compound & symmetry & system & functional & remark & result & experimental value \\
\hline
SrCaZr2O6 & I-42m, tetragonal & - & PBE & - & cell volume per atom 13.7 A^3/atom & - \\
PbFCl & F-43m, cubic & on the lattice of BaFCl & AM05 & - & calculated Eg (direct) 3.866 eV & unstrained PbFCl (P4/nmm): optical gap = 4.59 eV (single crystal, transmission edge) \\
PbSi3C2Ge2 & Cmm2, orthorhombic & -3% uniaxial strain along [001], other dimensions held & r2SCAN & - & DOS within ~0.2 eV of EF 0.244 states/eV per atom; E(ε) − E(0) 7.968 meV atom⁻¹; tension-positive uniaxial stress -5.219 GPa & - \\
FeOCl & - & 2D form & PBE+U & not the ground state; doubtful & ionisation energy 6.94 eV & - \\
Ru3Nb3CN5 & P4mm, tetragonal & - & PET-OMat-S (machine-learned potential) & without LO-TO splitting & maximum zone-center phonon frequency (no LO-TO splitting) 667 cm-1 & - \\
FeCo2Pd & C2/m, monoclinic & - & PBEsol & - & ⟨d⟩ from the Pd site to its 14 NNs 2.668 Å & - \\
PbSi5N8 & Pm & - & GLLB-SC & doubtful & hole effective mass mh* harmonically averaged over directions 2.204 m_e & - \\
KCr3F10 & Fdd2, orthorhombic & - & r2SCAN & - & largest local magnetic moment (spin contribution) 2.850 μ_B & - \\
MgZr2N3I & P4/mmm, tetragonal & - & PBEsol & - & C33 140.7 GPa; C44 24.02 GPa; Poisson's ratio (Voigt–Reuss–Hill average) 0.284; polycrystalline longitudinal sound velocity 5.670 km/s; transverse acoustic velocity vT in polycrystalline form 3.116 km/s; Debye temperature from elastic constants 417.8 K & - \\
SrCaMoWO8 & I-4, tetragonal & +2% biaxial strain in the (001) plane & PBE & - & cell volume per atom 14.7 A^3/atom & - \\
TaMn3Zn4 & Cmmm, orthorhombic & -1.5% biaxial strain in the (100) plane & PBEsol & - & first-shell Ta bond distance (max.) 2.778 Å; strain component in the direction normal to (100) 2.484 % & - \\
TlBiSe2 & R-3m, rhombohedral & +1% biaxial strain in the (0001) plane & PBEsol & without LO-TO splitting & maximum zone-center phonon frequency (no LO-TO splitting) 142 cm-1 & - \\